Computed values

FeVO4 (Cmmm) by DFT (PBE) => net magnetization 0.25 μB/atom
FeMn3Ge4 (R3, no. 146), 4 GPa by DFT (PBE) => net magnetization 0.89 μB/atom
V2SnPbH2 (Pmm2) by DFT-LDA => net magnetization 0.00 μB/atom
CaFe2Si4O12 (C2) by optB88-vdW (remark: not the ground state) => net magnetization 0.53 μB/atom
Al2EuSi2 (P-3m1, no. 164), +0.5% strain applied along the [0001] axis by WC => net magnetization 1.37 μB/atom [observed: unstrained Al2EuSi2 (P-3m1): saturation moment per atom = 1.4 μB (single crystal, in a saturating field, 2 K, SQUID magnetisation)]
VBiTe3, isolated sheet, keeping the BiSbTe3 lattice by HSE03 => net magnetization 0.40 μB/atom
NiO (R-3m), +3% biaxial strain in the (0001) plane by DFT (PBEsol) => net magnetization 0.00 μB/atom
Heusler InCo2Fe by TPSS => net magnetization 1.27 μB/atom
NiPtFeMn (Pmmm, no. 47), ε_biax = +2.4% in the (010) plane by LAK => net magnetization 2.03 μB/atom
Ba2SnRuO6 (P4/mmm) by DFT (PBE) => net magnetization 0.22 μB/atom
TiCoLi2O4 (C2/m, no. 12) by r2SCAN meta-GGA => net magnetization 0.38 μB/atom
MgFeF4 (Cmmm), -0.75% uniaxial strain along [001] by B3LYP => net magnetization 0.67 μB/atom
RuPbO4 (Cmmm, no. 65), 8 GPa by DFT-LDA => net magnetization 0.00 μB/atom
CoCa2F6 (Cmce, no. 64) by PBE+U => net magnetization 0.33 μB/atom
CoFe (R-3m, no. 166), keeping the IrCo lattice by TPSS => net magnetization 2.23 μB/atom [observed: unstrained CoFe (Pm-3m): saturation moment per atom = 2.5 μB (0 K)]
CdSrCrBiSe6 (F-43m) by WC => net magnetization 0.26 μB/atom
Ga2Pd4Cr4Si5 (I4/mmm, no. 139) by DFT (PBE) => net magnetization 0.64 μB/atom
Ru2LaKO6 (P4/mmm, no. 123) by vdW-DF-cx (remark: doubtful) => net magnetization 0.07 μB/atom
CoMn4Li7O12 (C2, no. 5) by HSE06 hybrid DFT (remark: not the ground state) => net magnetization 0.58 μB/atom
ReSnSe4 (P2/m, no. 10), 1.5 GPa by r²SCAN+rVV10 => net magnetization 0.11 μB/atom
PdDyRbO3 (Imm2, no. 44) by DFT (PBEsol) => net magnetization 0.83 μB/atom
NiP2GeSe6 (C2), on the lattice of NiP2SnSe6 by vdW-DF-C09 => net magnetization 0.20 μB/atom
NbRuCoNi (Pmmm) by DFT (PBE) => net magnetization 0.25 μB/atom
VTiO4 (Cmmm, no. 65), [001] axis strained by -3%, remaining dimensions unchanged by DFT (PBE) => net magnetization 0.17 μB/atom